Calculated properties

| Crystal | Symmetry | Case | Functional | Volume [Å3/atom] | expt. |
|---|---|---|---|---|---|
| Zn2FeO3 | Cmc21, orthorhombic | - | HSE06 hybrid DFT | 12.2 | - |
| Sr2Mn2ZnP2O2 | I4/mmm, tetragonal | - | r2SCAN meta-GGA | 16.8 | - |
| BrCl | Cmcm | - | r2SCAN+D4 | 29.3 | - |
| PbTiF6 | Fm-3m, cubic | - | r2SCAN meta-GGA | 20.2 | - |
| AgAuP3 | C2/m, monoclinic | - | r2SCAN meta-GGA | 19.5 | - |
| LuSeCl | P21/c | - | DFT (PBE) | 25.8 | - |
| HgCr(BF4)2 | P-1, triclinic | - | r2SCAN+rVV10 | 14.3 | - |
| europium(III) oxybromide | P4/nmm, tetragonal | - | r2SCAN+rVV10 | 20.4 | volume = 20.57 Å³/atom (diffraction) |
| LaBi3O6 | P31c, trigonal | - | DFT (PBE) | 16.5 | - |
| RaO | P63/mmc | - | r2SCAN meta-GGA | 22.7 | - |
| YPdAs | P-62m, hexagonal | - | DFT (PBE) | 19.5 | - |
| CsLuCdTe3 | Cmcm, orthorhombic | - | DFT (PBE) | 38.4 | volume = 36.40 Å³/atom (293 K, diffraction) |
| Mo3Se4 | P63/m | - | r2SCAN meta-GGA | 20.9 | Mo3Se4 (R-3): volume = 21.06 Å³/atom (diffraction) |
| Na3AgO | Pm-3m | - | r2SCAN meta-GGA | 19.4 | - |
| Ni2In3 | P-3m1, trigonal | - | r2SCAN meta-GGA | 17.6 | volume = 17.65 Å³/atom (diffraction) |
| caesium hexafluorotantalate | P3m1, trigonal | - | PBE0 | 23.9 | - |
| ordered Hf0.5Zr0.5O2 | P-4m2, tetragonal | - | r2SCANh | 11.1 | - |
| anhydrous lithium hydroxide | P3112, trigonal | - | optB86b-vdW | 7.3 | LiOH (P4/nmm): volume = 9.08 Å³/atom (diffraction) |
| NaBO2 | Cmc21 | - | r2SCAN+rVV10 | 12.5 | NaBO2 (R-3c): volume = 11.08 Å³/atom (diffraction) |
| Li2Mn2O5 | P-1, triclinic | - | r2SCAN meta-GGA | 9.0 | - |
| KAg2BS3 | Cmc21, orthorhombic | - | r2SCAN+rVV10 | 20.1 | - |
| K2SnGe2O7 | C2/c, monoclinic | - | r2SCAN meta-GGA | 13.8 | - |
| BaPd2PbAs | I4/mmm, tetragonal | - | r2SCAN meta-GGA | 23.4 | - |
| Cs2CaYBr6 | P-6m2 | - | r2SCAN+rVV10 | 35.4 | - |
| yttrium oxide chloride | R-3m, rhombohedral | - | HSE06+D3 | 18.6 | YOCl (P4/nmm): volume = 16.75 Å³/atom (diffraction) |
| diantimony tritelluride | P4/nmm, tetragonal | - | r2SCAN+D4 | 30.7 | Sb2Te3 (R-3m): volume = 31.24 Å³/atom (diffraction) |
| KPtBi | P63/mmc, hexagonal | spin-unpolarized | HSE06 hybrid DFT | 32.8 | - |
| Ta2CH2 | P-3m1, trigonal | - | r2SCAN meta-GGA | 9.1 | - |
| strontium titanium trioxide | I4cm, tetragonal | - | r2SCAN meta-GGA | 11.9 | SrTiO3 (Pm-3m): volume = 11.85 Å³/atom (diffraction) |
| CaCo2Ni2B4 | P42mc, tetragonal | spin-unpolarized | r2SCAN meta-GGA | 9.6 | - |
| K3Au4Te4 | P-6m2, hexagonal | - | r2SCAN meta-GGA | 34.4 | - |
| ScCrF5 | C2/c | - | r2SCAN+U | 14.8 | - |